First-principles data

V3W3Si2 (#155) by r2SCAN → bulk modulus 256 GPa
Ca5Ge3 (I4/mcm) by r2SCAN+rVV10 → volume 27.0 Å³ per atom [lab value: volume = 27.69 Å³/atom (diffraction)]
Ag8MnGa7O16 (#12) by HSE06 → energy of formation -1.27 eV per atom
ScFe6Ga6 (#71) by r2SCAN → net moment 1.00 μB per atom
GeSb2Se4 (R-3m), elements: metals by r2SCAN+rVV10 → energy of the cheapest swap of two unlike atoms 0.06 eV
Zr2MoO6 (#2) by r2SCAN+U (remark: the magnetic order is undecided) → net moment 0.22 μB per atom
NaCuSe2(0 0 1) (#14) by r2SCAN → surface energy 0.22 J/m²
BaCa2V2O8 (P-3), (10-11) surface by r2SCAN+U → ionization potential 7.34 eV
MgHf4N5 (#87), neutral N vacancy defect by r2SCAN → change of the net moment by a vacancy 0.00 μB
Rb2CdO2 (Pbcn) by r2SCAN → bulk modulus 43 GPa
YAlTeO6 (P-31c) by HSE06 → theoretical least direct gap 5.76 eV, theoretical band gap with spin-orbit coupling 5.64 eV
Ba2SrWO6(1 1 0) (#12) by r2SCAN → adsorption energy of whole H2 in r2SCAN -0.19 eV
FeCo8 (#139), Cd in dilute solid solution by r2SCAN → heat of solution of Cd 1.15 eV, heat of solution of Cd at saturation 1.15 eV, change of volume by one atom of Cd 7.1 Å³
Na2CuIn2 (R-3m) by r2SCAN → shear modulus 18 GPa, Young's modulus 45 GPa
ErCuAs2(1 0 2) (#129) by r2SCAN → adsorption energy of whole H2 in r2SCAN -0.19 eV
Li2IrSi3 (P63/mmc), (10-10) surface by RPBE → adsorption energy of whole N2 in RPBE -0.10 eV
Mn3WO6 (#148) by r2SCAN+U+rVV10 → theoretical band gap 2.11 eV
hollandite-type KAlTi3O8 (#8) by HSE06 → theoretical least direct gap 4.27 eV
LaPb2Bi2 (#63) by r2SCAN+rVV10, harmonic → lowest optical phonon at Γ (negative if imaginary) by r2SCAN 24 cm⁻¹, highest phonon at Γ without the LO shift by r2SCAN 114 cm⁻¹, lowest phonon among the waves that double the cell (negative if imaginary) by r2SCAN 10 cm⁻¹, most imaginary phonon (negative, or 0 if there is none) by r2SCAN 0 cm⁻¹, top of the phonon spectrum by r2SCAN 115 cm⁻¹, mean phonon frequency by r2SCAN 64 cm⁻¹
Sr3W2O9 (#15), Ag interstitial by r2SCAN (remark: may include the filling of a band, for that concentration alone) → binding energy of one added Ag atom -4.87 eV
wadeite-type K2TiSi3O9 by r2SCAN+rVV10 → volume 13.0 Å³ per atom [lab value: volume = 13.14 Å³/atom (diffraction)]
ordered ZnTe0.5Se0.5 (#122) by r2SCAN → net moment 0.00 μB per atom
In2TeS4 (I4/m) by the study of doping limits (r2SCAN+rVV10, against HSE06's band edges) → n-type doping limit below the conduction-band bottom 0.73 eV, p-type doping limit above the valence-band top 0.61 eV, higher doping limit 0.73 eV
Mg3Pt5(2 2 1) (#65) by r2SCAN+rVV10 → work function 4.67 eV